DFT results

Crystal & Space group & Case & Theory & Remark & Result & experimental value \\
\hline
BaPb2S3 & P-3m1 & - & GLLB-SC & doubtful & hole mass (harmonic mean over directions) 0.369 m_e & - \\
AlAuBaGa2 & I-4m2 & - & PET-MAD-S 1.6 (machine-learned potential) & - & bulk modulus 58 GPa & - \\
GaInO4Zn & R3m & at 8 GPa & LDA & - & computed band gap 1.45 eV & GaInO4Zn (phase not stated) at ambient pressure: band gap = 3.4 eV \\
BaB2HfO6 & R-3 & +2% uniaxial strain along [11-20] & LAK & - & computed band gap 5.43 eV & - \\
AuGe3Sr & I4mm & on the lattice of SrAuSn3 & PBEsol & doubtful & resistivity from phonons at 300 K (in the basal plane) 69.28 μΩ cm; resistivity from phonons at 300 K (along c) 520.7 μΩ cm; electron-phonon coupling constant λ 2.084; electrons' mean free path at 300 K 1.882 nm & - \\
zinc-blende TeZn & - & +3% shear strain between [110] and [001] & r²SCAN & without LO-TO splitting & highest zone-center phonon 179 cm⁻¹ & unstrained TeZn (F-43m): highest zone-centre phonon = 176.8 cm⁻¹ (inelastic neutron scattering at room temperature) \\
Si2Ta & Fddd & - & r²SCAN & - & lattice constant a 4.768 Å; lattice constant b 8.508 Å; lattice constant c 8.610 Å; density 9.020 g/cm³; mean distance to the nearest neighbour 2.532 Å; shortest distance from Ta to its first shell of neighbours 2.604 Å & Si2Ta (C40, P6222): density = 9.07 g/cm³ \\
TaNb2WP4 & Pmm2 & - & PET-OMat-S (machine-learned potential) & - & lowest optical phonon at the zone centre (negative if imaginary) 75.19 cm⁻¹ & - \\
NiTa & Cmcm & - & r²SCAN & - & density 13.93 g/cm³; mean distance to the nearest neighbour 2.499 Å; lattice constant a 3.036 Å; lattice constant b 9.674 Å; lattice constant c 3.890 Å; mean distance from the Ni site to its 11 nearest neighbours 2.652 Å & - \\
Cd2NbRh3 & P4/mmm & - & r²SCAN & - & formation energy -0.34 eV per atom & - \\
Au3KNa2PSb & R3m & +0.8% biaxial strain in the (0001) plane & r2SCAN+rVV10 & - & computed smallest direct gap 0.629 eV & - \\
Sn2SiGe2 & R3m & - & HSE06 & - & density of states within about 0.4 eV of the Fermi level 0.035 states/eV per atom; energy of mixing from Sn2Si3 and Sn2Ge3 in the R3m structure 3.412 meV/atom & - \\